Calculated properties

With r²SCAN, we obtain for orthorhombic V3GeN in Cmcm an a of 3.025 Å, a unit cell dimension b of 10.05 Å and a unit-cell edge length c of 7.719 Å.

Calculations on orthorhombic HfPtSi in Pnma with GGA-PBE yield an a of 6.605 Å, a unit cell dimension b of 3.909 Å, a unit-cell edge length c of 7.586 Å, a calculated density of 13.62 g/cm^3, a mean nearest-neighbor separation of 2.575 Å and a shortest interatomic contact of 2.488 Å. In experiments on it, a = 6.549, b = 3.883, c = 7.506 Å (powder XRD, on the paper's own axes).